Task: estimate the r2SCAN meta-GGA result for FePt2Ni (P2/m, monoclinic).
Answer: magnetization M 1.15 μB per atom

Task: estimate the HSEsol result for Hg5CrNi2O8 (P4/mmm, tetragonal).
Answer: magnetization M 0.41 μB per atom

Q: What does DFT (PBEsol) give for Ta2MnCuPt12 (I4/mmm, tetragonal) (+1% (001) biaxial strain, out-of-plane dimension fixed)?
A: The magnetization M is 0.28 μB per atom.

Q: What does HSE06 hybrid DFT give for NaCl-type PuBi?
A: The magnetization M is 2.56 μB per atom.

Task: estimate the r2SCAN meta-GGA result for UPdSb2 (P4/nmm, tetragonal) (+1% isotropic strain within the (001) plane).
Answer: magnetization M 0.00 μB per atom

Task: estimate the HSE06 hybrid DFT result for KFeO3 (Pm-3m, cubic).
Answer: magnetization M 0.93 μB per atom

Task: estimate the TASK result for MnRh2Ga (I4/mmm, tetragonal) (with the lattice vectors of VRh2Ga).
Answer: magnetization M 1.07 μB per atom

Q: What does DFT (PBEsol) give for SrMg2NiF8 (P2/m) (spins 120° spiral)?
A: The magnetization M is 0.00 μB per atom.

Task: estimate the r2SCAN meta-GGA result for Ta5Fe (Cmmm).
Answer: magnetization M 0.07 μB per atom

Task: estimate the HSE06 hybrid DFT result for Sr2LuFeO6 (Fm-3m, cubic) (+1% isotropic strain within the (001) plane) (remark: not the ground state).
Answer: magnetization M 0.30 μB per atom

Task: estimate the HSE06 hybrid DFT result for CoPt4Ge3 (I4/mmm) (on the lattice of CoPt4Cu3).
Answer: magnetization M 0.00 μB per atom

Task: estimate the r2SCAN meta-GGA result for WMo2Co (R-3m, rhombohedral).
Answer: magnetization M 0.39 μB per atom

Q: What does HSE06 hybrid DFT give for VPSe (Immm, orthorhombic)?
A: The magnetization M is 0.30 μB per atom.

Task: estimate the MS-PBEl result for HfWVTe6 (P3m1, trigonal).
Answer: magnetization M 0.15 μB per atom

Task: estimate the DFT (PBEsol) result for Co2PdSi2 (P3m1, trigonal).
Answer: magnetization M 0.24 μB per atom

Task: estimate the DFT (PBEsol) result for Mn3Co2PtNi2 (Fmmm, orthorhombic) (remark: doubtful).
Answer: magnetization M 0.54 μB per atom

Q: What does DFT (PBEsol) give for Nb2Fe3Ni (R-3m) (spins 120° order)?
A: The magnetization M is 0.00 μB per atom.

Q: What does v2-sregTM give for V2TiReS8 (Pmm2, orthorhombic)?
A: The magnetization M is 0.10 μB per atom.

Task: estimate the DFT (PBEsol) result for SrMnSn (P4/nmm) (at 2 GPa).
Answer: magnetization M 0.00 μB per atom

Task: estimate the PBEsol+SOC result for Cs3MnO4 (I-42m) (on the lattice of Cs3ReO4).
Answer: magnetization M 0.25 μB per atom

Q: What does PBEsol+SOC give for RbNdS2 (R-3m, rhombohedral) ([0001], [11-20] shear strain component = +1.5%)?
A: The magnetization M is 0.74 μB per atom.

Q: What does DFT (PBEsol) give for Co2Pt (C2/m, monoclinic) (90-degree spiral spin configuration)?
A: The magnetization M is 0.00 μB per atom.

Q: What does DFT (PBEsol) give for RhCo6 (C2/m) (+1% biaxial strain in the (001) plane)?
A: The magnetization M is 1.50 μB per atom.

Q: What does DFT (PBEsol) give for Co3Al2 (P4/mmm) (+1.5% biaxial strain in the (001) plane)?
A: The magnetization M is 0.38 μB per atom.

Q: What does PBEsol+SOC give for Eu2H3Cl (P-3m1, trigonal)?
A: The magnetization M is 2.32 μB per atom.

Q: What does DFT-LDA give for Pd6NiBi (P4/mmm, tetragonal) (under uniaxial strain of -2% in the [001] direction)?
A: The magnetization M is 0.09 μB per atom.

Task: estimate the AM05 result for CuMn2O4 (Fd-3m) (spins parallel).
Answer: magnetization M 0.71 μB per atom

Task: estimate the DFT (PBEsol) result for Mn2SiGe (P21, monoclinic).
Answer: magnetization M 0.49 μB per atom
When MnSi0.5Ge0.5 (alloy, B20 cubic chiral, P213) is measured, the saturation moment per atom is 0.5 μB (high-field magnetization).

Task: estimate the r2SCAN meta-GGA result for MnRh5Au2 (I4/mmm, tetragonal) (remark: not the ground state).
Answer: magnetization M 0.36 μB per atom

Q: What does DFT (PBEsol) give for Na2AuCoO4 (Pm, monoclinic)?
A: The magnetization M is 0.00 μB per atom.

Q: What does BLYP give for Ta3TiMn8Al4 (Pm-3m, cubic)?
A: The magnetization M is 0.56 μB per atom.

Task: estimate the HISS result for WCoNi2Ge2 (P4mm, tetragonal).
Answer: magnetization M 0.49 μB per atom